First-principles data

| Crystal | Symmetry | Method | Average volume per atom [A^3/atom] | measured |
|---|---|---|---|---|
| Ba₂La₂SbAs | Cmcm, orthorhombic | vdW-DF3-opt2 | 35 | - |
| delta-vanadium(III) nitride | - | PBEsol | 8 | volume 8.77 Å³/atom (diffraction) |
| Ba₆Al₃GaGe₂Si₂ | P1, triclinic | PBEsol | 31 | - |
| Sc₆Zn₅Sn | Cmmm, orthorhombic | PBEsol | 19 | - |
| SrPdZnGe₂ | I-4m2, tetragonal | r²SCAN | 20 | - |
| Ag₂Au₆Ga₂Sb | Cm, monoclinic | MACE-MPA-0 (machine-learned potential) | 19 | - |
| thallium(I) hexafluoroarsenate | R-3, rhombohedral | r²SCAN | 15 | - |
| SrPdIn₄ | P2₁/m, monoclinic | PET-OMAD-S (machine-learned potential) | 24 | - |
| CsMoO₃ | P2₁/m, monoclinic | r²SCAN | 25 | - |
| CaCoNiGe₂ | I-4m2, tetragonal | PET-OMat-S (machine-learned potential) | 17 | - |
| Pd₅AuSb | P4/mmm, tetragonal | SevenNet-l3i5 (machine-learned potential) | 18 | - |
| cobalt metal | P6/mmm, hexagonal | optPBE-vdW | 11 | Co (Fm-3m): volume 11.17 Å³/atom (diffraction) |